crystal	space group	system	method	remark	result	experiment
Ge2STe	Cm	-1% biaxial strain in the (001) plane	PBE	doubtful	orientationally averaged effective hole mass (harmonic average) 0.209 m_e	-
ZrO2	P42/nmc	-	GW (G0W0@LDA)	-	calculated VBM–CBM gap 5.75 eV	band gap 5.8 eV (tetragonal)
ordered FeS0.5Te0.5	-	freestanding sheet, +4.8% uniaxial strain in its plane, at right angles to a shortest lattice vector	WC	doubtful	E_vac − EF 4.36 eV	-
Rb	Im-3m	-	PET-MAD-S 1.6 (machine-learned potential)	-	elastic stiffness coefficient c11 2.56 GPa; elastic stiffness coefficient c12 2.59 GPa; elastic stiffness coefficient c44 1.90 GPa	C11 2.96 GPa (bcc), C12 2.5 GPa (bcc, 298 K), C44 1.71 GPa (cubic, single crystal, 170 K)
TiTaN2	P-3m1	-	r2SCAN	-	lowest q = 0 optical phonon frequency ν_opt (minus sign if imaginary) 192.3 cm-1	-
AlP	R-3m	on the lattice of GaP	PET-OMat-S+D3(BJ) (machine-learned potential)	-	elastic stiffness coefficient c44 34.97 GPa; νH 0.292; speed of sound (longitudinal, polycrystalline) 7.719 km/s; transverse sound velocity vt of the polycrystalline aggregate 4.181 km/s; θD^el 509.0 K	unstrained AlP (F-43m): Debye temperature 687 K (300 K)
RuTiV2O8	Imm2, #44	-	r²SCAN+D3(BJ)-ATM	-	ΔHf -2.42 eV atom⁻¹	-
fluorite-type silicon dioxide	-	-	WC	-	calculated minimum direct band gap 2.238 eV	SiO2 (P42/mnm): optical gap 8.75 eV (single crystal, 290 K, optical absorption threshold)
ordered Mg0.875Zn0.125O	P2/m, #10	+3% biaxial strain in the (010) plane	r2SCAN	-	calculated minimum direct band gap 3.931 eV	-
Y2InN3	P-3m1, #164	on the lattice of Sc2InN3	PBE	-	static dielectric constant 29.6	-
Sr2ZrSnO6	P4/mmm, #123	on the lattice of Ba2ZrSnO6	LDA	-	me* 0.36 m_e	-
Al3AsSb2	Imm2, #44	-	PBE+D3(BJ)	-	orientationally averaged effective hole mass (harmonic average) 0.204 m_e	-
TiSn3S7Se	P3m1, #156	-	HSE03	-	calculated minimum direct band gap 0.708 eV	-
ordered Ga0.5In1.5O3	Cm, #8	+2.4% biaxial strain in the (001) plane	LDA	doubtful	orientationally averaged effective hole mass (harmonic average) 1.948 m_e	-
Al3P2As	Cm, #8	-	GFN1-xTB (tight binding)	without LO-TO splitting	highest-frequency Γ mode without LO–TO splitting 407 cm-1	-
Zn2SnGeO6	R3	-	PBE	-	lowest q = 0 optical phonon frequency ν_opt (minus sign if imaginary) 105.6 cm-1	-
Hf5As5O2	C2/m, #12	-	LDA	-	DOS within ~0.4 eV of EF 0.438 states/eV per atom	-
ideal beta-cristobalite germanium oxide	-	-	WC	-	calculated minimum direct band gap 2.829 eV	GeO2 (rutile, P42/mnm): band gap 4.6 eV
Be2BiI	P3m1, #156	-	PBE+D3(BJ)	-	atomic volume 25.2 Å3/atom	-
InGaTe2	P3m1	-	rev-vdW-DF2	-	ΔHf -0.29 eV atom⁻¹	-
InCu7O4	C2/m	-	HSE06	-	calculated VBM–CBM gap 1.08 eV	-
W2Ta	P-3m1, #164	-	PET-OMat-S (machine-learned potential)	-	lowest q = 0 optical phonon frequency ν_opt (minus sign if imaginary) 143.4 cm-1	-
CdIn2Se2Te2	Ama2	-	LDA	doubtful: it includes the strain energy of another functional's geometry	ΔHf -0.35 eV atom⁻¹	-
Cu2GaAlO4	P-3m1	-	PBEsol	-	bulk modulus K 174 GPa	-